Task: estimate the vdW-DF result for hexagonal strontium nickelate (at 6 GPa).
Answer: volume 12 Å3/atom

Q: What does HSE06+D3 give for Te2Se (space group P63mc) (remark: doubtful)?
A: The directionally averaged hole effective mass (harmonic mean) is 0.303 mₑ.

Q: What does Stillinger-Weber (force field) give for Zn2SSe (space group R3m) (at 3 GPa)?
A: The volume is 21 Å3/atom.

Q: What does LDA+U give for EuMg5 (space group P6/mmm)?
A: The N(E) within ~0.2 eV of E_F is 0.567 states/eV per atom, the spin polarization near the Fermi level is -4.31 % and the maximum atom-resolved spin moment is 6.783 μB.

Task: estimate the PET-OMat-S (machine-learned potential) result for Pt2Ni3Pb4 (space group P3m1).
Answer: volume 20 Å3/atom

Task: estimate the DFT (PBEsol) result for C15 NbCr2 (space group Fd-3m).
Answer: volume 14 Å3/atom
Experimentally, NbCr2 (Fd-3m) has a volume of 14.13 Å³/atom (diffraction).

Task: estimate the WC result for TiRhCoPb (space group F-43m) (remark: not the ground state; doubtful: it includes the strain energy of another functional's geometry).
Answer: ΔH_f -0.2 eV atom⁻¹

Q: What does r2SCAN meta-GGA give for In2Al3AsP4 (space group R3m) (+0.8% biaxial strain in the (0001) plane)?
A: The computed electronic band gap is 1.2 eV.